{"compound": "cubic Cu5U", "space_group": "F-43m, cubic", "experimental value": "a = 7.035 Å (AuBe5 type), density 10.61 g/cm³ (face-centered cubic)", "method": "r²SCAN", "a-axis length [Å]": 6.955, "crystallographic density Dx [g/cm^3]": 10.97, "mean NN distance [Å]": 2.584}
{"compound": "molybdenum trioxide-II", "system": "+4.5% shear strain between [100] and [010]", "experimental value": "unstrained MoO3 (orthorhombic alpha-MoO3, Pnma): band gap 3.2 eV", "method": "HSE", "calculated energy band gap [eV]": 3.16}
{"compound": "tetragonal Cs2MnF4 (cesium tetrafluoromanganate(II))", "space_group": "I4/mmm, tetragonal", "method": "N12", "polycrystalline shear modulus in the Voigt-Reuss-Hill approximation [GPa]": 15.98, "VRH Young's modulus [GPa]": 41.35, "C11 [GPa]": 63.15, "C12 [GPa]": 24.95, "C13 [GPa]": 20.17, "C33 [GPa]": 47.72}
{"compound": "monoclinic Zn3Cd3S2Te4", "space_group": "Pm, monoclinic", "method": "PET-OMat-S+D3(BJ) (machine-learned potential)", "E_f [eV/atom]": -0.45}
{"compound": "orthorhombic PbTe (lead telluride)", "space_group": "Cmcm, orthorhombic", "experimental value": "PbTe (cubic, Fm-3m): Debye temperature 125 K (single crystal)", "method": "PET-MAD-S 1.6 (machine-learned potential)", "Debye temperature from elastic constants [K]": 160.8}
{"compound": "BaCdS2O8", "space_group": "R-3", "method": "r²SCAN", "E_f [eV/atom]": -2.03}
{"compound": "tetragonal CuLaSb2O7Cl", "space_group": "P4/mmm, tetragonal", "system": "at 12 GPa", "method": "PBEsol+DMFT", "long-time d-shell moment in the paramagnet (maximum over sites) [μB]": 0.840, "maximum instantaneous local moment of a d shell [μB]": 0.931}
{"compound": "tetragonal CoTa2", "space_group": "I4/mcm, tetragonal", "method": "r²SCAN", "C33 [GPa]": 400.6, "C44 [GPa]": 82.62, "Poisson's ratio νH in the Hill approximation": 0.345, "polycrystalline longitudinal elastic wave velocity vl [km/s]": 4.761, "aggregate shear-wave velocity VS [km/s]": 2.317, "Debye temperature from elastic constants [K]": 312.2}
{"compound": "monoclinic scandium oxyfluoride", "system": "+1% biaxial strain in the (001) plane", "method": "GGA-PBEsol", "electron effective mass m* [m_0]": 2.47}
{"compound": "trigonal NiCd2O3", "space_group": "P-3m1, trigonal", "method": "PBEsol+DMFT", "calculated energy band gap [eV]": 1.52}
{"compound": "tetragonal Zn2Fe2LaC", "space_group": "P4/mmm, tetragonal", "system": "on the lattice of LaRu2Zn2C", "method": "PET-OMat-S (machine-learned potential)", "bulk modulus B0 [GPa]": 66}
{"compound": "trigonal ordered Mg0.5Cd0.5S0.875Se0.125", "space_group": "P3m1, trigonal", "system": "on the lattice of Mg4Zn4S7Se", "method": "TASK", "hole effective mass mh* harmonically averaged over directions [m_0]": 0.691}
{"compound": "orthorhombic SnCoFeCuGe", "space_group": "Pmma, orthorhombic", "system": "spins up-down-up-down", "method": "HSE", "remark": "doubtful", "energy referenced to the calculation started from parallel spins [meV per Fe atom]": 185.6}
{"compound": "Mn5InAl4", "space_group": "P4/mmm", "method": "BLYP", "DOS within ~0.2 eV of EF [states/eV per atom]": 0.529, "spin polarization near the Fermi level [%]": -35.49, "largest single-site spin moment (m_max) [μB]": 2.418}
{"compound": "monoclinic ordered HgSe0.75S0.25", "space_group": "Cc, monoclinic", "method": "rev-vdW-DF2", "E_f [eV/atom]": -0.12}
{"compound": "Cr2NbVO8", "space_group": "P2/m", "method": "MACE-MPA-0 (machine-learned potential)", "lowest ω_opt(Γ) (< 0 if imaginary) [cm⁻¹]": -186.7}